Calculated properties

γ-Si₃N₄ (+3% biaxial strain in the (111) plane) was studied in DFT (PBEsol), where its median photon energy of the optical transitions equals 9.354 eV, its strain-induced change in total energy equals 35.04 meV atom⁻¹ and its average of the two in-plane principal stresses (tension taken as positive) equals 21.48 GPa.
Pt₇Ni [#139] was studied in DFT (PBEsol) (remark: not the ground state), where its magnetization M equals 0.0 μB/atom.
Within r2SCAN+rVV10, Ti₅Ru₆Al [#71] is found to have a mean atomic volume of 14 Å³ per atom.
Sb₂SeO₆ [#68] was studied in DFT (r2SCAN), where its mh* (harmonic average over directions) equals 1.347 m_0 and its median photon energy of the optical transitions equals 6.215 eV.
YUO4 [P4/mmm] was studied in DFT (PBEsol), where its magnetization M equals 0.2 μB/atom.
Al₅WCo₄ [#123] was studied in WC (remark: doubtful: it includes the strain energy of another functional's geometry), where its formation energy from the elements equals -0.4 eV atom⁻¹.
AgCuIn2Se2Te2 [C2] was studied in DFT (PBEsol), where its computed band gap Eg equals 0.0 eV.
GdYO₄ [#8] (on the lattice of LuYO4) was studied in DFT (r2SCAN) (remark: doubtful), where its electron band mass equals 1.72 m_0.
1T-NbTe₂ was studied in PBEsol+D3(BJ)-ATM, where its mean atomic volume equals 24 Å³ per atom. Measurements on NbTe2 (C2/m) find a volume of 26.20 Å³/atom (diffraction).
Within DFT (r2SCAN), ordered PtNiGe₀.₅Si₀.₅ [#99] (remark: without LO-TO splitting) is found to have a highest optical phonon frequency at Γ of 433 1/cm.
Within HSE12s, V2MoNi [P4/mmm] is found to have an electronic DOS in a window of about ±0.2 eV centered on the Fermi energy of 0.837 states/eV per atom and a mean Fermi speed of 3.306 10⁵ m/s.
BNH₅Br [#36] was studied in PBEsol+D3 (remark: doubtful), where its mh* (harmonic average over directions) equals 1.496 m_0.
Within MVS, KRhSe₂ [#166] (+2% uniaxial strain along [0001]) is found to have an electron band mass of 0.37 m_0.
Ca₃SiO₅ [#140] was studied in DFT (PBEsol), where its formation energy from the elements equals -3.0 eV atom⁻¹. Experiment gives Ca3SiO5 (phase not stated) a formation enthalpy of -2929.2 kJ/mol (single crystal, 298 K).
Cu2CdSnS2Se2 [C2] was studied in PET-MAD-S 1.6 (machine-learned potential), where its bulk modulus B0 equals 62 GPa.
ScSiGe [#63] was studied in SOGGA, where its mean atomic volume equals 17 Å³ per atom.
AgNCO [#63] (at 8 GPa) was studied in EV93, where its computed lowest direct band-gap energy E_dir equals 2.094 eV.
Within DFT (PBEsol), Mg₂SnZnO₄ [#10] is found to have a lowest zone-centre optic mode frequency (negative when imaginary) of -54.57 1/cm.
ordered Hf₀.₅Zr₀.₅SeTe [#164] was studied in r2SCAN+D3(BJ), where its a-axis lattice constant equals 3.872 Å, its lattice constant c equals 25.97 Å, its density equals 6.727 g/cm3, its average nearest-neighbor distance ⟨dNN⟩ equals 2.747 Å, its smallest first-neighbour distance of tellurium equals 2.882 Å and its distance from Te to its farthest first-shell neighbor equals 2.909 Å.
CsTcBr₆ [#166] was studied in DFT (r2SCAN), where its electronic DOS in a window of about ±0.2 eV centered on the Fermi energy equals 1.225 states/eV per atom.
Co₂Ag₂Sn₃ [#38] was studied in HSE03, where its magnetization M equals 0.5 μB/atom.
Within DFT (PBEsol), Sc₃BiN₂ [#194] is found to have a mean atomic volume of 15 Å³ per atom.
Within hybrid DFT (HSE06), Sr4ZnCdO6 [C2/m] (at 6 GPa) is found to have a distance from Zn to its farthest first-shell neighbor of 2.107 Å and a change in cell volume of -5.772 %.
Within DFT (PBEsol), K₂NaTa₃O₉ [#164] is found to have a formation energy from the elements of -2.7 eV atom⁻¹.